DFT results

formula; symmetry; case; functional; remark; result; lab value
(10-10) HfGa2CdO6 surface; P-3m1; slab thickness = 5.9 Å; DFT-PBEsol; -; electron affinity 4.27 eV; -
(100) SnNi2Ti2 surface; P4_2/mnm; slab thickness = 10.1 Å; DFT-HSE06; -; calculated energy gap 0.00 eV; -
ZrBaN2; -; (100) film, roughly 10 Å in thickness, outermost Ba sites occupied by Sr; vdW-DF3-opt2; -; calculated energy gap 1.00 eV; -
In3Ga2PSb4; Imm2; (100) surface, 6.6 Å film; DFT-HSE06; -; ionization energy 4.86 eV; -
Z phase (CrNbN); -; Cu substituting for Cr (CuCr), 1 in every 8 substituted; HISS; -; N(E) within ~0.4 eV of EF 0.223 states/eV per atom; -
Mo2RuAl5; P4/mmm; Pd substituting for Ru, 1 in 4; DFT-PBEsol; -; N(E) within ~0.4 eV of EF 0.636 states/eV per atom; -
(0001) W2Ta5 surface; R-3m; slab thickness = 19.5 Å; DFT-HSE06; doubtful: it includes the strain energy of another functional's geometry; surface energy 3.57 J/m^2; -
PtTe2 (platinum ditelluride); C2/m; sheet, thickness of 3 layers; r2SCAN+D3(BJ); -; calculated energy gap 0.00 eV; PtTe2 (1T monolayer, P-3m1): band gap = 0.51 eV (monolayer, film, scanning tunneling spectroscopy)
MoLa2O6; I4_1/acd; Co substituting for Mo (CoMo), 1 in every 4 substituted; DFT-r2SCAN; -; energy of substitution 7.95 eV; -
Sc6S5; C2/m; -; DFT-PBEsol; -; "N(E) within ~0.4 eV of EF 0.487 states/eV per atom; G_VRH 52.55 GPa; E_VRH 133.6 GPa; Poisson's ratio (Hill) 0.271; polycrystalline P-wave velocity 6.823 km s⁻¹; S-wave velocity of the polycrystalline material 3.823 km s⁻¹"; -
Sn3Te2S2; P-1; Bi substituting for Te, 1 in 10; SOGGA; -; N(E) within ~0.4 eV of EF 0.370 states/eV per atom; -
GaPd4Y5; P4/mmm; -; DFT-HSE06; doubtful: it includes the strain energy of another functional's geometry; formation energy from the elements -0.97 eV/atom; -
Nb2Si3C5; P3m1; neutral vacant C site (VC) (site 2 of 5), 40-atom simulation cell; r2SCAN+rVV10; -; N(E) within ~0.4 eV of EF 0.342 states/eV per atom; -
cubic antiperovskite SnBa3O; -; -; DFT-PBEsol; -; "G_VRH 28.15 GPa; E_VRH 68.76 GPa; c11 78.91 GPa; c12 22.22 GPa; c44 28.02 GPa; Poisson's ratio (Hill) 0.221"; -
(100) ZnPdPtSc surface; I-4m2; slab thickness = 8.2 Å; PET-OMAD-S (machine-learned potential); -; surface energy 1.57 J/m^2; -
In8Ag3CuAu2; P1; -; DFT-r2SCAN; -; "ρ 9.227 g/cm^3; mean NN distance 2.792 Å; lattice parameter a 6.882 Å; unit-cell parameter b 7.111 Å; c 7.160 Å; average distance from Ag to its 10 nearest neighbors 2.902 Å"; -
M'-type yttrium orthotantalate; -; Na substituting for Ta (NaTa), with 12.5% sodium; DFT-PBEsol; -; "total spin moment ms of the cell 4 μ_B; maximum local spin moment 0.749 μ_B"; -
TlAgLi2Cl6; R3; Sn substituting for Tl (SnTl), 1 in every 4 substituted; DFT-PBEsol; -; energy of substitution -0.76 eV; -
HfSe2 (hafnium(IV) selenide); Pca2_1; -; DFT-r2SCAN; -; "ρ 8.178 g/cm^3; mean NN distance 2.637 Å; lattice parameter a 6.662 Å; unit-cell parameter b 6.355 Å; c 6.454 Å; average distance from Hf to its 7 nearest neighbors 2.739 Å"; HfSe2 (P-3m1): density = 7.46 g/cm³
ReWS2Te2; Cm; -; vdW-DF-cx; -; N(E) within ~0.4 eV of EF 0.198 states/eV per atom; -
Ga4S4TeSe; Imm2; -; PBEsol+D3(BJ); doubtful: it includes the strain energy of another functional's geometry; energy relative to the composition-weighted average of Ga2S2Te and Ga2S2Se in their I41md forms 1.865 meV per atom; -
ZrScN2; R-3m; As substituting for N (AsN), 1 in every 14 substituted; DFT (LDA); -; N(E) within ~0.4 eV of EF 0.251 states/eV per atom; -
AuNi2Pd9; P4/mmm; neutral Pd-on-Au antisite (PdAu), 48-atom supercell, elemental reference states; DFT-r2SCAN; -; formation energy E_f 0.13 eV; -
InPt2Ba; P6_3/mmc; -; DFT-r2SCAN; -; "lattice parameter a 4.656 Å; c 11.07 Å; ρ 10.27 g/cm^3; mean NN distance 2.851 Å; closest atom–atom distance 2.726 Å"; -